formula & space group & system & functional & computed energy gap [eV] & experiment \\
\hline
diamond (C) & - & ε_[001] = -0.8%, uniaxial & GFN1-xTB (tight binding) & 5.84 & unstrained C (diamond, Fd-3m): band gap = 5.45 eV (298 K) \\
HgInO$_2$ & P6$_3$/mmc & - & PBEsol & 0.00 & - \\
Rb$_2$PtSe$_2$ & Immm & lattice parameters set to Rb$_2$PtS$_2$ values & HSE06@PBE & 2.03 & - \\
AlBN$_2$ & R3m & - & r²SCAN & 3.69 & - \\
GaBP$_2$ & P$\bar{4}$m2 & -1% (001) biaxial strain & PBE & 0.18 & - \\
LiNi2Si & Fm-3m & - & PBEsol & 0.00 & - \\
CaCd$_2$P$_2$ & P$\bar{3}$m1 & - & HSE06@PBE & 1.69 & band gap = 1.58 eV (powder, photoluminescence) \\
cubic Li$_3$Bi & - & - & GW (G₀W₀@PBEsol) & 0.82 & band gap = 0.7 eV (thermal gap) \\
ordered Cd$_{0.5}$Hg$_{0.5}$Te & R3m & - & PBEsol+D3 & 0.00 & - \\
HfRuTi2N4 & P4mm & - & PBE & 0.00 & - \\
TiRu$_2$ & I4/mcm & lattice parameters set to TiSb$_2$ values & PBE & 0.00 & - \\
ordered Ga$_{0.25}$Al$_{0.75}$As & P$\bar{4}$m2 & - & GW (G₀W₀@PBE) & 1.88 & Ga0.25Al0.75As (alloy, F-43m): band gap = 2.0 eV (300 K, indirect, Schottky barrier photoresponse) \\
scheelite-type SrMoO4 & I41/a & - & LDA & 3.82 & - \\
ordered Si$_{0.5}$Sn$_{0.5}$ & P$\bar{6}$m2 & -1.6% (0001) biaxial strain & GW (G₀W₀@PBE) & 0.49 & - \\
GaBNP & P3m1 & - & PBE & 0.52 & - \\
AgSn$_3$ & I4/mmm & - & PBEsol & 0.00 & - \\